Calculated properties

We ran r2SCAN on NpPb2SrO6 [R3, No. 146] and found that its electron effective mass is 15.00 m_e.
We ran r²SCAN+rVV10 on Tl4Se2S [Cmcm, No. 63] and found that its resistivity times mean free path along worst axis is 795 ×10⁻¹⁶ Ω m².
When GaMgBa3 [Cmcm, No. 63] is calculated with r²SCAN+rVV10, the absorption of a small sphere in water (400 to 700 nm) is 33 μm²/μm³ and the absorption of a small sphere in water (700 to 1350 nm) is 7.2 μm²/μm³.
We ran r²SCAN shifted to the HSE06 gap+SOC on Fr4BeBi2 [R-3m] and found that its refractive index at 589 nm (across c) is 2.70 and its refractive index at 589 nm (along c) is 3.57.
When TiRhPtZn [F-43m] is calculated with r2SCAN, the mean Bader charge (Ti) is 1.59 e, the mean Bader charge (Rh) is -0.74 e, the mean Bader charge (Pt) is -1.28 e and the mean Bader charge (Zn) is 0.43 e.
When Al3CoY3Ge2 [P-62m, No. 189] is calculated with r2SCAN, the states at the Fermi level per eV per atom of its element (Y 4d) is 0.40, the states at the Fermi level per eV per atom of its element (Co 3d) is 0.51, the states at the Fermi level per eV per atom of its element (Al 3p) is 0.13, the states at the Fermi level per eV per atom of its element (Ge 4s) is 0.008 and the states at the Fermi level per eV per atom of its element (Ge 4p) is 0.074.
We ran r2SCAN on Cu2TlKF6 [Fm-3m, No. 225] and found that its volume is 13.3 Å³/atom.
We ran r2SCAN on Y2Zr2O7 [P21] and found that its computed band gap is 4.75 eV.
When AuAgCu [C2/m, No. 12] is calculated with r2SCAN, the elastic constant (C11) is 196 GPa, the elastic constant (C12) is 110 GPa, the elastic constant (C13) is 114 GPa, the elastic constant (C22) is 186 GPa, the elastic constant (C23) is 111 GPa and the elastic constant (C33) is 163 GPa.
We ran r2SCAN on PdTa [P4/nmm, No. 129] and found that its reflectance (450 nm) is 55 %, its reflectance (550 nm) is 55 %, its reflectance (633 nm) is 53 % and its reflectance (650 nm) is 53 %.
When rock salt BiHo is calculated with r²SCAN+rVV10 (remark: 4f levels left out), the computed band gap is 0.00 eV. Measurements on it find a band gap of 0 eV (metallic, no gap).
When NH4WCl6 [C2/c, No. 15] is calculated with HSE06, the computed least direct gap is 1.36 eV.